Calculated properties

At the PET-OMat-S (machine-learned potential) level, Ru2Ir2Co (R3m) shows a minimum optical phonon frequency ω_min at the Γ point (imaginary modes negative) of 76.31 1/cm.

At the MACE-MPA-0 (machine-learned potential) level, Ti₄HgPbC₂ (P6̄m2) shows a mean atomic volume of 15.4 Å^3/atom.

At the r²SCAN level, CaBe₃O₄ (P6̄2c) shows a computed Eg (direct) of 4.349 eV.

At the HSE06@PBE level, Pb₂ZnF₆ (I4/mmm) (at p = 5 GPa) shows a computed Eg (direct) of 6.201 eV.

At the WC level, AuIn₂Sb₂ (P1̄) (remark: doubtful: it includes the strain energy of another functional's geometry) shows a heat of formation of -0.02 eV per atom.

At the GGA-PBE level, ordered Ba₀.₅Sr₀.₅RuO₃ (P4/mmm) (under biaxial strain of -1.5% in the (001) plane) shows an out-of-plane strain ε⊥ for the (001) orientation of 0.929 %.

According to AM05, WVN₂ (P4/mmm) (remark: doubtful) has a net magnetic moment μ of 0.12 μB per atom.

At the LDA level, ordered Sn₀.₅Ge₀.₂₅Si₀.₂₅ (Pmm2) (under biaxial strain of +2% in the (001) plane) shows a minimum optical phonon frequency ω_min at the Γ point (imaginary modes negative) of 52.86 1/cm.

According to GGA-PBE, Al₄N₃P (Pm) (under biaxial strain of +0.5% in the (001) plane) has a unit-cell parameter a of 5.354 Å, a lattice constant b of 3.316 Å, a c of 5.770 Å, a ρ_calc of 2.933 g/cm^3, a nearest-neighbor distance averaged over all atoms of 1.963 Å and a shortest N nearest-neighbour distance of 1.872 Å.

At the LDA level, Cu₃O₂Se (P6̄m2) (remark: doubtful: it includes the strain energy of another functional's geometry) shows a heat of formation of -0.33 eV per atom.

According to PET-OMat-S (machine-learned potential), SnSi₂C₃ (P3m1) has a polycrystalline shear modulus in the Voigt-Reuss-Hill approximation of 130.1 GPa, a Hill-averaged Young's modulus of 310.6 GPa, an elastic constant C11 of 352.2 GPa, an elastic constant C12 of 72.81 GPa, an elastic constant C13 of 63.66 GPa and an elastic constant C33 of 417.3 GPa.

At the PET-OMat-S (machine-learned potential) level, ordered Hf₂In₀.₅Al₀.₅C (P6̄m2) shows a mean atomic volume of 17.2 Å^3/atom.

According to GLLB-SC, Y2PF3 (Cmmm) has an average electron effective mass of 1.05 m_0.

According to HSE06@PBE, NaZn₂BO₃F₂ (C2) (at p = 5 GPa) has a computed band-gap energy of 5.32 eV.

According to SevenNet-l3i5 (machine-learned potential), Mg2Zn5S6Se (R3m) (remark: without LO-TO splitting) has a top zone-centre optical mode of 378 1/cm.

Measurements on AgAlO2 (P63/mmc) find a volume of 11.09 Å³/atom (diffraction). At the GGA-PBEsol level, silver aluminum oxide (R3̄m) shows a mean atomic volume of 10.4 Å^3/atom.